r²SCAN run on rhombohedral HfOS (hafnium oxysulfide) (space group R-3m) finished: volume = 17.3 Å³/atom
r2SCAN+rVV10 run on tetragonal BaIn4I6 (space group I4/mmm) finished: volume = 39.6 Å³/atom
r²SCAN run on rhombohedral Ir3As13 (space group R-3) finished: volume = 20.2 Å³/atom
r2SCAN+rVV10 run on tetragonal CsK4SbTe (space group P4/mmm) finished: volume = 41.7 Å³/atom
r2SCAN+rVV10 run on rhombohedral ordered YBr1.5Cl1.5 (space group R3) finished: volume = 32.2 Å³/atom
r²SCAN run on triclinic Ca4TiN4 (space group P-1) finished: volume = 15.7 Å³/atom; vs experimental value: volume = 15.77 Å³/atom (diffraction)
r2SCAN+U run on monoclinic ZnFe7O8 (space group P2/c) finished: volume = 10.2 Å³/atom
r²SCAN run on tetragonal BaAg2GeS4 (space group I-42m) finished: volume = 23.7 Å³/atom; vs experimental value: volume = 23.36 Å³/atom (diffraction)
GGA-PBEsol run on cubic Mg2RhGa (space group Fm-3m) finished: volume = 15.9 Å³/atom
r2SCAN+rVV10 run on orthorhombic Sn2ClF3 (space group Cmcm) finished: volume = 19.9 Å³/atom; vs experimental value: Sn2ClF3 (P212121): volume = 20.39 Å³/atom (diffraction)
r2SCAN+D4 run on trigonal AlTeBr3Cl4 (space group P3) finished: volume = 34.0 Å³/atom
r²SCAN run on rhombohedral SrTeO3 (strontium tellurite) (space group R3m) finished: volume = 18.3 Å³/atom; vs experimental value: SrTeO3 (C2): volume = 17.89 Å³/atom (295 K, diffraction)
r2SCAN+rVV10 run on monoclinic Na2LiNbSe4 (space group C2) finished: volume = 23.3 Å³/atom
HSE run on hexagonal Rb4ZnSbCl3 (space group P63/mmc) finished: volume = 35.7 Å³/atom
r²SCAN run on orthorhombic Li2Be2SiTe5 (space group Imm2) finished: volume = 26.3 Å³/atom
HSE run on monoclinic NaLaCd2O4 (space group P2/m) finished: volume = 14.2 Å³/atom
r²SCAN run on hexagonal BaNi2 (space group P6/mmm) finished: volume = 21.6 Å³/atom
r2SCAN+rVV10 run on PtTeSe (space group P3m1) finished: volume = 22.6 Å³/atom
optB86b-vdW run on monoclinic ordered BiI0.5Cl0.5 (space group Cm) finished: volume = 36.2 Å³/atom
r²SCAN run on hexagonal LaPtSb (space group P63mc) finished: volume = 25.5 Å³/atom
r²SCAN run on DyCo3B2 (space group P6/mmm) finished: volume = 10.7 Å³/atom; vs experimental value: volume = 11.02 Å³/atom (diffraction)
r²SCAN run on hexagonal ScRh3B2 (space group P-62m), no spin finished: volume = 12.5 Å³/atom
rev-vdW-DF2 run on Zr2BBr2 (space group P-3m1) finished: volume = 21.0 Å³/atom
vdW-DF-cx run on trigonal ZrBrCl (space group P-3m1) finished: volume = 22.9 Å³/atom